DFT results

vdW-DF-cx predicts that Na3Si17 (space group Fd-3m) has a ΔH_f of -0.01 eV atom⁻¹.

PBEsol, Reuss's bound at 300 K, on the crystal relaxed again in that gives zinc-blende ZnTe a compression modulus of 49 GPa. Measurements on it find a bulk modulus of 51 GPa.

LAK predicts that wurtzite-derived beryllium silicon nitride has a mean atomic volume of 8.4 Å³ per atom. In experiments on it, the volume is 8.36 Å³/atom (diffraction).

PBE gives samaria (space group C2/m) a length of lattice vector a of 14.394 Å, a c-axis lattice parameter of 8.914 Å and a crystallographic angle β of 100.28 degrees. In the lab, it shows a = 14.16, b = 3.621, c = 8.84 Å (powder X-ray diffraction, on the paper's own axes).

rVV10 gives A15 Zr3Au (space group Pm-3n) a ΔH_f of -0.32 eV atom⁻¹.

vdW-DF3-opt2 gives gadolinium monosilicide (space group Pnma) (remark: in its own antiferromagnetic order) a net magnetic moment μ of 0.00 μB per atom. Measurements on GdSi (Pnma) find a saturation moment per atom of 3.65 μB (single crystal, in a saturating field, 4.2 K, pulsed-field magnetization up to 40 T).

revPBE+D3 predicts that B1 iron(II) oxide has a ΔH_f of -0.83 eV atom⁻¹. As measured, it has a formation enthalpy of -271.9 kJ/mol (298 K).

PET-OMat, harmonic, on a structure that the potential relaxed and DFT didn't predicts that Bi2Mo2O9 (space group P21/c) (remark: without LO-TO splitting) has a maximum zone-center phonon frequency (no LO-TO splitting) of 863 cm^-1.

PBE0 predicts that Ba2YInSe5 (space group Cmc21) has a calculated electronic band gap of 2.76 eV. Experimentally, Ba2YInSe5 (Cmc21) has a band gap of 2.31 eV (powder, diffuse reflectance).

BEEF-vdW gives AlN (space group F-43m) a length of lattice vector a of 4.405 Å. When it is measured, a = 4.38 Å (zincblende).

r2SCAN gives VCl3 (space group R-3) a mean atomic volume of 24.7 Å³ per atom. Measurements on it find a volume of 22.62 Å³/atom (diffraction).

PBEsol gives rutile manganese(II) fluoride a calculated lowest direct bandgap of 2.09 eV. Experiment gives MnF2 (P42/mnm) a band gap of 9.0 eV (rutile).

r2SCAN+D4 gives potassium magnesium carbonate (space group R-3m) a calculated lowest direct bandgap of 4.90 eV.

evGW0 gives orthorhombic lanthanum indate (at the r2SCAN geometry) a calculated lowest direct bandgap of 4.92 eV.

BLYP predicts that Co2Al5 (space group P63/mmc) has a mean atomic volume of 14.3 Å³ per atom. As measured, it has a volume of 13.67 Å³/atom (diffraction).

PBE predicts that LuCoC2 (space group Amm2) has a compressional wave velocity v_p of 5.74 km s⁻¹, a S-wave velocity V_S of 3.27 km s⁻¹ and a Θ_D of 474 K. Experimentally, LuCoC2 (Amm2) has a Debye temperature of 444 K (orthorhombic CeNiC2-type, calorimetric, low temperature specific heat).